Simulation summary

- GdNi4Si [Cmmm]: DFT-r2SCAN volume 13.4 Å³/atom
- MoFeO₄ [P2/c, no. 13]: r2SCAN+U volume 12.5 Å³/atom
- LiTl$_{3}$MnCl$_{6}$ [R$\bar{3}$m, #166]: r2SCAN+U+rVV10 volume 27.3 Å³/atom
- CaSbF7 [Imma]: DFT-r2SCAN volume 18.4 Å³/atom
- α-CuAlCl$_{4}$: DFT-r2SCAN volume 24.6 Å³/atom [measured: CuAlCl4 (Pna21): volume 25.06 Å³/atom (293 K, diffraction)]
- Rb$_{3}$Ag$_{3}$Sb$_{2}$ [R$\bar{3}$m, #166]: DFT-HSE06 volume 35.0 Å³/atom
- NdZrAs [P4/nmm]: r2SCAN+rVV10 volume 23.7 Å³/atom
- Ca$_{2}$Ti$_{5}$O$_{12}$ [P$\bar{1}$, #2]: DFT-r2SCAN volume 10.9 Å³/atom
- Cs$_{3}$Mo$_{5}$S$_{10}$Cl$_{3}$ [P2$_{1}$, #4]: r2SCAN+rVV10 volume 26.9 Å³/atom
- FeSbOF6 [Cc]: PBE+U volume 16.0 Å³/atom
- PmPt$_{6}$Bi [Fm$\bar{3}$m, #225]: DFT-r2SCAN volume 17.8 Å³/atom
- Cs$_{2}$BaCaCl$_{6}$ [Fm$\bar{3}$m, #225]: r2SCAN0 volume 36.7 Å³/atom
- ScGa [Cmcm]: DFT-r2SCAN volume 19.9 Å³/atom [measured: volume 19.98 Å³/atom (diffraction)]
- SrLa$_{4}$Sb$_{4}$Te [I4/mmm, #139]: DFT-r2SCAN volume 35.8 Å³/atom
- Sr$_{2}$Sn [Fm$\bar{3}$m, #225]: DFT-r2SCAN volume 42.8 Å³/atom [measured: Sr2Sn (Pnma): volume 37.95 Å³/atom (diffraction)]
- CaCuTeF [P4/nmm, #129]: DFT-r2SCAN volume 18.8 Å³/atom